Computed values

Task: estimate the AM05 result for a Pd-on-Al substitution (site 2 of 3) in Al4CO4 (aluminum tetraoxycarbide) (No. 36) (1 in 24) (remark: doubtful).
Answer: computed largest energy gap near the Fermi level 1.357 eV

Q: What does PBEsol give for a (11-20) slab of Ru-Pt-Au compound RuPt2Au (No. 166) (8.3 Å film)?
A: The E_vac − EF is 5.15 eV.

Task: estimate the PBEsol result for K2LaO6At (No. 225).
Answer: bulk modulus K 105 GPa

Q: What does PBEsol give for the (100) surface of Fr2SnI4 (I4/mmm) (12.3 Å film)?
A: The IP is 4.63 eV.

Q: What does r²SCAN give for PdNi3 (P4/mmm)?
A: The total magnetic moment per atom is 0.60 μB per atom.
In experiments on Ni0.75Pd0.25 (alloy, Fm-3m), the saturation moment per atom is 0.59 μB.

Task: estimate the mBEEF result for the Sc-Ag-Al compound ScAg3Al2 (No. 194).
Answer: density of states within about 0.4 eV of the Fermi energy 0.362 states/eV per atom

Q: What does HSE06 give for lithium chromium selenide (LiCrSe2) (No. 166) (remark: doubtful: it includes the strain energy of another functional's geometry)?
A: The formation energy per atom is -1.10 eV/atom.

Task: estimate the optB88-vdW result for niobium telluride (Nb5Te) (No. 12).
Answer: density of states within about 0.4 eV of the Fermi energy 0.815 states/eV per atom

Q: What does r²SCAN give for the (110) surface of Ti4TaRu5 (P4/mmm) (4.3 Å film)?
A: The surface energy σ is 2.51 J/m^2.

Task: estimate the r2SCAN+SOC result for ordered Sc2In0.5Ga0.5N(11-20) (No. 187) (4.8 Å film).
Answer: E_vac − EF 3.21 eV

Q: What does PBEsol give for a neutral Mg vacancy in CsRbMgSn (Amm2) (32-atom cell, from the pure elements) (remark: doubtful)?
A: The defect formation enthalpy ΔHf is 1.39 eV.

Task: estimate the HISS result for a sheet of GeO.
Answer: computed largest energy gap near the Fermi level 4.158 eV and computed energy separation between the highest filled and lowest empty states 4.158 eV

Q: What does PBEsol give for MoB (molybdenum monoboride) (No. 62)?
A: The cell volume per atom is 10.2 Å3/atom.
Experiment gives MoB (I41/amd) a volume of 10.23 Å³/atom (diffraction).

Task: estimate the HSE06 result for a Cr-on-Fe substitution (site 2 of 2) in orthorhombic iron disilicide (1 in 8).
Answer: computed energy separation between the highest filled and lowest empty states 0.953 eV

Q: What does MACE-MPA-0 (machine-learned potential) give for a C-on-As substitution in ZB indium arsenide (1 in 16)?
A: The substitution energy is 2.69 eV.

Task: estimate the r²SCAN result for a Cr-on-Cu substitution in a sheet of CuGeO3 (copper germanate) (1 in 6).
Answer: a-axis lattice constant 2.946 Å, unit cell dimension b 10.90 Å, height difference Δz between the highest and lowest atoms 6.356 Å, doped-site bond distance d_avg, averaged over the 4 nearest neighbours 1.954 Å and per-atom area change ΔA/A0 -1.039 %